HfGeO4 (I41/amd) / PBEsol / optical birefringence (extraordinary minus ordinary) 0.126
In3Al3NP5 (P3m1), +1.5% uniaxial strain along [1-100] / HSE06 / calculated energy band gap 0.3 eV
Al₃CuNi₂ (Imma) / r2SCAN / volume 14 Å³/atom
RuGe₂ (I4/mcm) / PET-OMat-S (machine-learned potential) / C44 13.86 GPa / Γ-point frequency of the computational cell's topmost phonon branch 262.6 cm-1 / νH 0.389 / longitudinal sound velocity vl (polycrystalline) 4.624 km/s / isotropic aggregate VS 1.972 km/s / Debye temperature from elastic constants 264.6 K
WNbSiN (Pmm2) / PBEsol / softest optical mode frequency at q = 0 (negative if unstable) 106.0 cm-1 / electron-phonon interaction constant lambda 0.579 / electronic mean free path ℓ at room temperature 6.131 nm
Al₄AsSb₃ (P4̄m2) / PET-MAD-S 1.6 (machine-learned potential) / volume 28 Å³/atom
SiC (P6̄m2), at a pressure of 1 GPa / r2SCAN+rVV10 / volume 14 Å³/atom [measured: SiC (R3m) at ambient pressure: volume = 10.36 Å³/atom (diffraction)]
BaMgAu (P6̄m2) / PBEsol / softest optical mode frequency at q = 0 (negative if unstable) 56.88 cm-1
BaCo₂Sb₂ (I4/mmm) / PET-OMat-S (machine-learned potential) / C44 30.67 GPa / νH 0.291 / longitudinal sound velocity vl (polycrystalline) 3.333 km/s / isotropic aggregate VS 1.809 km/s / Debye temperature from elastic constants 209.8 K
K₂Ca₂PAs (P4mm) / PBEsol / directionally averaged hole effective mass (harmonic mean) 1.155 m₀ / Hill shear modulus 11.41 GPa / E_VRH 29.63 GPa / C11 50.24 GPa / C12 3.64 GPa
NbOIBr2 (C2) / PBEsol+DMFT / maximum dynamically screened moment of a d shell in the paramagnetic state 0.000 μB / largest instantaneous d-electron local moment 1.531 μB
InGaAsP (Cc) / LDA / ΔHf -0.3 eV/atom
RbGeSbBr6 (P312), +2% uniaxial strain along [0001], other dimensions held / r2SCAN / strain energy Es 0.478 meV atom⁻¹ / σ (uniaxial, tension positive) 0.196 GPa
Ta₂Pb (I4/mmm) / PET-MAD-S 1.6 (machine-learned potential) / ΔHf 0.3 eV/atom
Ru₃LiSi₂ (P4/mmm) / r2SCAN-L / density of states within about 0.2 eV of the Fermi energy 0.714 states/eV per atom
Ca4AsP11 (P1), +2% biaxial strain in the (100) plane / HSE06 / calculated energy band gap 1.7 eV
TaW₂N₃ (P4/mmm) / HSE06 / density of states within about 0.2 eV of the Fermi energy 0.154 states/eV per atom / Hill shear modulus 227.9 GPa / E_VRH 565.4 GPa / C11 787.9 GPa / C12 130.2 GPa / C13 162.2 GPa
SrCaO2 (R-3m) / DD-RSH-CAM / calculated energy band gap 6.4 eV
RbLuIn₂I₆ (R3) / r2SCAN (remark: doubtful) / conduction-band effective mass 1.88 m₀
Sc₃GaN (P6₃/mmc) / r2SCAN (remark: doubtful) / room-temperature resistivity 89 micro-ohm cm
Ag2GaBO4 (I-4) / RPA@r2SCAN / ΔHf -1.5 eV/atom
CoIr₂ (P3̄m1) / r2SCAN / magnetization M 0.6 μ_B/atom
Mg₂BiS (R3̄m) / AM05 (remark: without LO-TO splitting) / highest-frequency Γ mode without LO–TO splitting 303 cm-1
hexagonal diamond Si, (101̄0) biaxial strain, ε∥ = +3%, ε⊥ = 0 / rSCAN / calculated minimum vertical band gap 1.027 eV [measured: unstrained Si (phase not stated): smallest direct gap = 3.4 eV (4.2 K, at the Γ point)]